Calculated properties

At the r²SCAN level, the cubic Co₂TiSi(331) surface (Fm-3m) shows a specific surface energy of 2.66 J/m^2. At the r²SCAN level, W17GaP2 (P4/mmm) shows an average volume per atom of 16.4 Å3/atom. According to r2SCAN+rVV10, rhombohedral LuInS₂ (R-3m) has a net magnetization of 0.00 μ_B/atom. At the HSE06 level, monoclinic SbAsO₃ (Cc) shows a calculated minimum direct band gap of 4.64 eV. According to r²SCAN, orthorhombic ordered Hf₂In₀.₅Ga₀.₅N (Pmmn) has a B_0 of 163 GPa. At the r²SCAN level, Sc2(NH2)F5 (C2) shows a mass density of 2.71 g cm⁻³, a formation energy ΔE_cp relative to the most competing phases of 2 meV atom⁻¹ and a cohesion energy of 5.27 eV atom⁻¹. According to r2SCAN+rVV10, CeNi3 (Pmma) has a net magnetization of 0.00 μ_B/atom. At the r2SCAN+rVV10 level, rhombohedral HgSn₉Se₁₈ (R3m) shows an average volume per atom of 29.0 Å3/atom. At the r2SCAN+U+rVV10 level, triclinic NiMo₂O₇ (P-1) shows a mass density of 4.45 g cm⁻³. At the r²SCAN level, tetragonal ZnZr₈N₄ (I4/m) shows a mass density of 6.71 g cm⁻³, a formation energy ΔE_cp relative to the most competing phases of 75 meV atom⁻¹, a cohesion energy of 6.34 eV atom⁻¹ and an electronic DOS g(E_F) of 0.59 per eV per atom. At the GGA-PBEsol level, monoclinic NaCaPr₆Ni₁₆In₁₆ (C2/m) shows an average volume per atom of 19.7 Å3/atom. At the optB86b-vdW level, rhombohedral Bi₂Te₃ shows a calculated minimum direct band gap of 0.31 eV. Measurements on it find a smallest direct gap of 0.18 eV. According to a learned potential, on a structure that the potential relaxed and DFT didn't, Sr8AuSn7O24 (P-1) has an equilibrium volume V_0 from ML force field relaxation only (no DFT relaxation) of 13.00 Å3/atom, an energy of formation ΔE_f from a machine-learned interatomic potential at the geometry optimized with that potential rather than DFT of -2.419 eV atom⁻¹ and a MLIP energy above competing phases (MLIP-relaxed structure, no DFT relaxation) of 53 meV atom⁻¹. At the r²SCAN level, tetragonal CoNi₆Pb (P4/nmm) shows an E_form of 0.06 eV atom⁻¹. At the r²SCAN level, interstitial O (Oᵢ) in tetragonal NbSb (P4/n) shows a binding energy (BE) of one additional O atom of 2.49 eV, a ΔV on adding one O atom of 10.4 Å³ and a difference in total cell magnetic moment (with minus without one interstitial O atom) of 0.00 Bohr magnetons. At the r²SCAN level, the orthorhombic Ti₃ZnO(011) surface (Cmcm) shows an electron work function of 3.76 eV. According to r2SCAN+U, orthorhombic LiMnPO₄ (Imma) has a mass density of 3.87 g cm⁻³ and a formation energy ΔE_cp relative to the most competing phases of 109 meV atom⁻¹. In the lab, LiMnPO4 (lithiophilite, Pnma) shows a density of 3.34 g/cm³. According to r2SCANh, monoclinic CuZn₂₃Mo₇TcN₃₂ (Cm) (spin polarisation off) has an E_form of -0.31 eV atom⁻¹. At the r²SCAN level, tetragonal VBO₄ (I-4) shows a mass density of 2.49 g cm⁻³ and a formation energy ΔE_cp relative to the most competing phases of 17 meV atom⁻¹. According to r²SCAN, the neutral O vacancy (V_{O}) in tetragonal Ba₂AgWO₆ (I4/m) (at the O-rich extreme) has a defect formation energy of 0.90 eV. At the r²SCAN level, rhombohedral HfTi₂TaC₃N (R3m) shows an average volume per atom of 10.8 Å3/atom. At the r2SCAN+D4 level, 2H-MoTe2 (P63/mmc) shows a net magnetization of 0.00 μ_B/atom. At the r²SCAN level, Mo6Os (C2/m) shows a mass density of 11.77 g cm⁻³, a formation energy ΔE_cp relative to the most competing phases of 72 meV atom⁻¹, a cohesion energy of 5.92 eV atom⁻¹ and an electronic DOS g(E_F) of 0.61 per eV per atom. At the r²SCAN level, orthorhombic Ir₄B₃ (Immm) shows an E_form of -0.02 eV atom⁻¹. At the GW (G0W0 from r2SCAN) level, tetragonal Pb₁₆PdZr₃Ti₁₂O₄₈ (P4mm) (start: r²SCAN) shows a calculated VBM–CBM gap of 2.62 eV. At the r2SCAN+rVV10 level, tetragonal Li₂SrGeTe₄ (I-42m) shows an average volume per atom of 30.1 Å3/atom. At the r²SCAN level, the tetragonal Ta₈CuAu₃(102) surface (P4/mmm) shows a specific surface energy of 2.24 J/m^2. At the r²SCAN level, tetragonal MnNi (I4₁/amd) shows a current spin polarization (I_maj − I_min)/(I_maj + I_min) of 0.00 %, a lowest plasma frequency ω_p along any direction of 2.85 eV, a largest plasma energy ħω_p along any direction of 4.36 eV, an electron mean free path–resistivity product λρ_0 of 16.2 10⁻¹⁶ Ω m², a resistivity–mean free path product along the most favorable axis of 11.2 10⁻¹⁶ Ω m² and a ρλ figure of merit along the least favorable axis of 20.8 10⁻¹⁶ Ω m². According to r2SCAN+U, cubic KMn₂(PO₄)₃ (P2₁3) has a shear modulus of elasticity of 75 GPa and a tensile modulus of 183 GPa. At the HSE06 level, alpha-Bi₂O₃ shows an average volume per atom of 17.1 Å3/atom. When it is measured, the volume is 16.47 Å³/atom (diffraction). At the r²SCAN level, tetragonal KMgP (P4/nmm) shows an average volume per atom of 24.9 Å3/atom. According to r²SCAN, tetragonal YFe₂B₂ (I4/mmm) has a mass density of 6.20 g cm⁻³, a formation energy ΔE_cp relative to the most competing phases of 31 meV atom⁻¹ and an electronic DOS g(E_F) of 0.33 per eV per atom.